First-principles data

Calculations on Cd$_5$S$_2$Se$_2$Te in P1 (Cm-type order, 47% pairs of dissimilar atoms) with HSE (remark: doubtful: it includes the strain energy of another functional's geometry) yield an energy relative to the C2/m ordering of 0.563 meV per atom. With MACE-MPA-0 (machine-learned potential), we obtain for Mg2AsBiO6 in R3 a volume of 11.8 Å^3/atom. With DD-RSH-CAM, we obtain for alpha-Bi$_2$SeO$_5$ (shear strain of +3.6% between the [001] and [100] directions) a calculated E$_g$ of 4.96 eV. With r²SCAN, we obtain for CaAuCdGe$_2$ in I$\bar{4}$m2 a density of 7.712 g cm⁻³, an average nearest-neighbor distance ⟨d$_{NN}$⟩ of 2.711 Å, a unit cell dimension a of 4.356 Å, a c lattice constant of 11.23 Å and an avg. NN distance at the Ca site (16 neighbors) of 3.431 Å. Calculations on CTe$_2$ in Cmce (at a pressure of 3 GPa) with r2SCAN+D3(BJ) yield a unit cell dimension a of 6.164 Å, a b of 5.886 Å, a c lattice constant of 8.834 Å, a density of 5.537 g cm⁻³, an average nearest-neighbor distance ⟨d$_{NN}$⟩ of 1.913 Å and a minimum first-shell coordination distance d$_{min}$ of C of 1.913 Å. With GGA-PBEsol, we obtain for GaAl5P5As in P3m1 a CBM effective mass of 0.33 mₑ. Calculations on La$_4$Ti$_3$O$_{12}$ in R$\bar{3}$ (+1.6% equibiaxial strain in (0001), other strain components zero) with evGW@r2SCAN yield a calculated minimum direct band gap of 5.557 eV. Experimentally, unstrained La4Ti3O12 (R-3) has a band gap of 3.9 eV (powder, diffuse reflectance). With HSE06+D3(BJ), we obtain for C$_4$H$_5$N$_2$O$_3$P in P2$_1$/c (at a pressure of 2 GPa) (remark: doubtful) a hole effective mass (harmonic mean over directions) of 2.461 mₑ. Calculations on L12 Fe$_3$Ge with GGA-PBEsol yield a density of 8.663 g cm⁻³, an average nearest-neighbor distance ⟨d$_{NN}$⟩ of 2.534 Å, a unit cell dimension a of 3.584 Å and an avg. NN distance at the Fe site (12 neighbors) of 2.534 Å. In experiments on it, a = 3.66 Å (cubic L1_2 (ε1)). Calculations on MnPdP in P$\bar{6}$2m (spin-parallel state) with HSE12s yield a DOS near E$_F$ (about ±0.2 eV) of 0.185 states/eV per atom, a spin polarisation near the Fermi level of 76.97 % and a largest local spin magnetic moment μ$_{spin}$ of 4.149 μ_B. With r²SCAN, we obtain for BaFe$_4$O$_7$ in P6$_3$/m (remark: not the ground state) a volume of 13.5 Å^3/atom. In the lab, it shows a volume of 13.27 Å³/atom (diffraction). With HSE, we obtain for A15 Nb3Al in Pm-3n (at 1.5 GPa) a DOS near E$_F$ (about ±0.2 eV) of 1.231 states/eV per atom. Calculations on MnCo2Ni in P4/mmm with LDA (remark: not the ground state; doubtful) yield an elastic stiffness coefficient c$_{13}$ of 232.0 GPa, an elastic stiffness coefficient c$_{33}$ of 450.5 GPa, an elastic stiffness coefficient c$_{44}$ of 209.2 GPa, a Voigt-Reuss-Hill Poisson ratio ν$_{VRH}$ of 0.274, a v$_L$ (polycrystal) of 7.279 km s⁻¹ and a transverse sound velocity v$_t$ of the polycrystalline aggregate of 4.063 km s⁻¹. Calculations on LaLuSi$_2$ in Amm2 with LDA (remark: doubtful: it includes the strain energy of another functional's geometry) yield a formation energy per atom of -0.73 eV per atom. With TASK, we obtain for NiPt$_3$O$_8$ in P$\bar{3}$m1 (under biaxial strain of +2.25% in the (0001) plane) a hole effective mass (harmonic mean over directions) of 2.579 mₑ. Calculations on Cd$_3$Zn$_4$Te$_7$ in Cm with GGA-PBEsol yield a formation energy per atom of -0.39 eV per atom. Calculations on La$_2$YBiO$_4$Te$_2$ in Amm2 (uniaxial strain ∥ [010]: -3%) with GGA-PBEsol yield a volume of 20.1 Å^3/atom. Calculations on AuS$_2$Br in C222$_1$ with RPA@r2SCAN yield a formation energy per atom of -0.09 eV per atom. With GGA-PBEsol, we obtain for IrAg$_7$ in Fm$\bar{3}$m (using the IrPd$_7$ cell parameters) an average nearest-neighbor distance ⟨d$_{NN}$⟩ of 2.733 Å and an avg. NN distance at the Ag site (12 neighbors) of 2.733 Å. Calculations on layered perovskite Sr$_2$Nb$_2$O$_7$ in Cmc2$_1$ with r²SCAN yield a CBM effective mass of 1.07 mₑ. Calculations on Zr$_6$AlCrO$_2$ in Amm2 (at a pressure of 4 GPa) with r2SCAN+SOC yield a DOS near E$_F$ (about ±0.2 eV) of 0.675 states/eV per atom. Calculations on AlBiSe in Cmc2$_1$ with r²SCAN yield a volume of 29.7 Å^3/atom. With r²SCAN, we obtain for an isolated sheet of NbSnTe$_4$ an average nearest-neighbor distance ⟨d$_{NN}$⟩ of 2.840 Å, a vertical distance between the top and bottom atoms of 3.705 Å, a unit cell dimension a of 3.779 Å, a b of 7.169 Å and an avg. NN distance at the Sn site (6 neighbors) of 3.082 Å. With HSE, we obtain for TaIr$_2$In in P4/mmm (remark: doubtful: it includes the strain energy of another functional's geometry) a formation energy per atom of -0.45 eV per atom. Calculations on Cs2LiCrBr6 in P-3m1 (spins parallel) with PBE0 yield a largest local spin magnetic moment μ$_{spin}$ of 3.015 μ_B. Calculations on YPd$_5$Al$_4$ in P4/mmm with GGA-PBEsol (remark: doubtful) yield a DOS near E$_F$ (about ±0.2 eV) of 0.393 states/eV per atom. With mBEEF, we obtain for Mn$_2$FePtCo$_2$ in P4mm a magnetic moment of 2.31 Bohr magnetons per atom. Calculations on TiP in I4$_1$md with r2SCAN+SOC yield a calculated E$_g$ of 0.00 eV. With LDA, we obtain for KNaTlPO$_4$ in I$\bar{4}$ (remark: doubtful) a hole effective mass (harmonic mean over directions) of 1.437 mₑ. Calculations on GeSe$_2$ in I$\bar{4}$2d (under biaxial strain of +1.6% in the (001) plane) with TASK yield a CBM effective mass of 0.85 mₑ. With PET-OMat-S (machine-learned potential), we obtain for orthorhombic BaSi$_2$ a volume of 29.7 Å^3/atom. Experiment gives it a volume of 29.03 Å³/atom (diffraction). With optB88-vdW, we obtain for Sr$_2$PbS$_3$ in Immm a calculated E$_g$ of 2.28 eV.